Computed values

r²SCAN+U gives Mn3WO6 (#148) a formation energy of -2.13 eV/atom.

r2SCAN gives Be2Si2Sb3P (#5) a formation energy of -0.06 eV/atom.

HSE06+D3 predicts that karrooite (magnesium dititanate) (#63) has a formation energy of -3.16 eV/atom. When MgTi2O5 (Cmcm) is measured, the formation enthalpy is -2509 kJ/mol, or -3.251 eV/atom (298 K, NIST-JANAF thermochemical tables).

r2SCAN gives Ba2ZnO3 (C2/c) a formation energy of -2.46 eV/atom.

r²SCAN+D4 gives phosphorus (P) (#194) a formation energy of 0.08 eV/atom. Measurements on P (red) find a formation enthalpy of -18 kJ/mol, or -0.187 eV/atom (298 K).

rev-vdW-DF2 predicts that hexagonal antiperovskite Ba3SbN has a formation energy of -0.99 eV/atom.

LDA predicts that shandite Rh3Sn2S2 (#166) has a formation energy of -0.58 eV/atom.

r2SCAN predicts that Pd3Te2Se6 (#148) has a formation energy of -0.21 eV/atom.

r2SCAN gives Ca3Au (#221) a formation energy of -0.25 eV/atom.

r2SCAN gives B33 TiNi (Cmcm) a formation energy of -0.40 eV/atom. In experiments on TiNi (B2, Pm-3m), the formation enthalpy is -68 kJ/mol.

r2SCAN gives SrCa3Ni (#2) a formation energy of -0.01 eV/atom.

HSE06 predicts that Li8TaNb7O24 (#146) has a formation energy of -2.68 eV/atom.

r²SCAN+rVV10 predicts that Fe4Ir (#166) has a formation energy of -0.13 eV/atom.

r2SCAN gives Pr3TbO6 (#148) a formation energy of -3.63 eV/atom.

r2SCAN predicts that Nb3O (#167) has a formation energy of -0.97 eV/atom.

r2SCAN gives Mn11Pd21 (#123) a formation energy of -0.44 eV/atom.

r²SCAN+rVV10 predicts that wurtzite-derived zinc silicon nitride has a formation energy of -1.02 eV/atom.

r2SCAN predicts that kesterite Ag2ZnSiSe4 has a formation energy of -0.47 eV/atom.

r2SCAN predicts that InAlSeS2 (#36) has a formation energy of -0.96 eV/atom.

r2SCAN predicts that Nb3N2 (#167) has a formation energy of -1.14 eV/atom.

r2SCAN gives HfCoSn (#189) a formation energy of -0.38 eV/atom.

r2SCAN predicts that spinel magnesium thiochromite has a formation energy of -1.26 eV/atom.

r2SCAN predicts that ErRh2B2C (#139) has a formation energy of -0.67 eV/atom.

r2SCAN predicts that TlDyTe2 (#166) has a formation energy of -1.25 eV/atom.